PBEsol run on rhombohedral InAlSn2O6 (R3, no. 146) finished: mean atomic volume = 12 Å³/atom
PBEsol run on Al2GaN3 (Cm) finished: mean atomic volume = 11 Å³/atom
PET-MAD-S 1.6 (machine-learned potential) run on rhombohedral LiHg (R-3m, no. 166) finished: mean atomic volume = 20 Å³/atom; vs experiment: LiHg (Pm-3m): volume = 17.76 Å³/atom (diffraction)
PBE run on Pd3Fe (C2/m) finished: mean atomic volume = 15 Å³/atom